At the SevenNet-0 (machine-learned potential) level, In₄NSb₃ (#156) (remark: without LO-TO splitting) shows a highest zone-center phonon of 495 cm-1.

According to PET-OMat-S (machine-learned potential), Ru₄NiAl₅ (#123) (remark: without LO-TO splitting) has a highest zone-center phonon of 348 cm-1.

At the GGA-PBEsol level, LiY₂AuO₂Te₂ (#115) (+1.6% [100] uniaxial strain) shows an energy relative to the unstrained cell of 1.717 meV/atom and a uniaxial stress, positive in tension of 1.784 GPa.

At the r²SCAN+D3(BJ) level, As₄S₃O (#1) shows a volume of 22 Å³/atom.

At the r²SCAN level, LaAl₂C₂ (#164) shows a volume of 14 Å³/atom.

According to GGA-PBEsol, Mn2FeCoAs8 (C2/m) has a volume of 15 Å³/atom.

At the HSE level, La4C4SO3 (Cm) shows a calculated band gap of 3.6 eV.

According to HSE, Mg2EuAs2 (P-3m1) (-1.5% biaxial strain in the (0001) plane) has a magnetic moment of 1.4 μB/atom.

At the r²SCAN level, MgZrIrIn (#216) (+1.5% biaxial strain parallel to (001)) shows a volume of 18 Å³/atom.

According to LDA, alpha-B (R-3m) has a volume of 7 Å³/atom. Experimentally, it has a volume of 7.32 Å³/atom (diffraction).

At the r²SCAN+D3(BJ)-ATM level, LiZnPO₄ (#82) shows a mean electronic relative permittivity of 2.595, a long-wavelength refractive index (mean over directions) of 1.611 and a birefringence (extraordinary less ordinary index) of 0.017.

At the rVV10 level, NiSe₆IBr (#1) shows an electron effective mass of 0.83 m_e.

According to r²SCAN+rVV10, Ge2S3Te (Pmn21) has a volume of 24 Å³/atom.

According to HSE, Be₂SnSiAs₄ (#82) (+1.6% (110) biaxial strain, out-of-plane dimension fixed) has a calculated band gap of 1.3 eV.

At the r²SCAN+SOC level, YCoAl₂ (#63) (+0.5% [100] uniaxial strain) shows a calculated band gap of 0.0 eV.

At the LDA level, AuCu₂In (#123) (remark: doubtful: it includes the strain energy of another functional's geometry) shows a formation energy of -0.1 eV/atom.